Simulation summary

| formula | symmetry | case | functional | remark | result | measured |
|---|---|---|---|---|---|---|
| Sr₄Ca₂Pt₃Li₃ | P1, No. 1 | - | PET-OMat-S (machine-learned potential) | - | formation energy -0.51 eV/atom | - |
| La₂Mo₂C₃ | C2/m, No. 12 | - | vdW-DF-cx | - | density of states within about 0.2 eV of the Fermi level 0.417 states/eV per atom | - |
| Hg₂Zn₂Se₃Te | P4̄m2, No. 115 | point defect Fᵢ×, cell size N_atoms = 32 | N12 | doubtful | net spin moment of the cell 0.159 μB; largest spin moment on one atom 0.063 μB | - |
| indium gallium zinc oxide (InGaZnO₄) | R3m, No. 160 | point defect Nb_{Ga}, sublattice concentration 1/4 | PBEsol | - | calculated widest gap near the Fermi level 1.268 eV; calculated gap between filled and empty levels 0.000 eV | undoped InGaZnO4 (R-3m): band gap = 3.27 eV (powder, optical gap) |
| CaAsSe3 | P1 | C substituting for As (site 1 of 2), 1 in 6 | PET-OMat-S (machine-learned potential) | - | substitution energy 2.82 eV | - |
| ScInGa₂N₄(010) | C2/m, No. 12 | 6.3 Å slab | HSE03 | - | calculated smallest direct gap 0.943 eV | - |
| CaAgBi | Cmc2₁, No. 36 | point defect Cuᵢ×, pure-element reservoirs, 24-atom supercell | BLYP | doubtful: it includes the strain energy of another functional's geometry | formation energy 1.62 eV | - |
| In₃NAsSb(010) | Cm, No. 8 | 6.1 Å slab | r2SCAN+SOC | - | electron affinity 4.25 eV | - |
| NbVAl₂ | P4/mmm, No. 123 | - | HSE06 | - | formation energy -0.35 eV/atom | - |
| MgHf₄Zn(101) | P4/mmm, No. 123 | 12.2 Å slab | r²SCAN | - | surface energy 1.93 J/m2 | - |
| Al2PAs | R3m | - | r²SCAN | - | calculated widest gap near the Fermi level 1.617 eV; calculated gap between filled and empty levels 1.617 eV | - |
| Y₃PSb₂(001) | I4/mmm, No. 139 | 8.9 Å slab | r2SCAN+SOC | - | density of states within about 0.2 eV of the Fermi level 0.106 states/eV per atom | - |
| ZrPbO4 | I41md | (110) surface, 7.4 Å film | r2SCAN+rVV10 | - | electron affinity 6.18 eV | - |
| AgAl₈(001) | I4/mmm, No. 139 | 8.0 Å slab | HSE06 | - | work function 4.46 eV | - |
| CsY₂TlSe₄(112̄0) | P6̄m2, No. 187 | 10.3 Å slab | optPBE-vdW | - | calculated smallest direct gap 1.792 eV | - |
| Pd₄Au₃Sn₂(100) | C2/m, No. 12 | 8.4 Å slab | HSE06 | - | density of states within about 0.2 eV of the Fermi level 0.359 states/eV per atom | - |